DFT results

crystal; symmetry; system; functional; result; experiment
Ga2AlSb3(11-20) surface; P3m1, trigonal; 8.6 Å thick layer; DFT-LDA; conduction band minimum below the vacuum level 4.28 eV; -
rhombohedral Sb2Se3; -; -; PBE+D3(BJ); "lattice parameter a 4.027 Å; c-axis length 28.03 Å"; Sb2Se3 (R-3m): a = 4.02 Å (film, 15 nm, RHEED)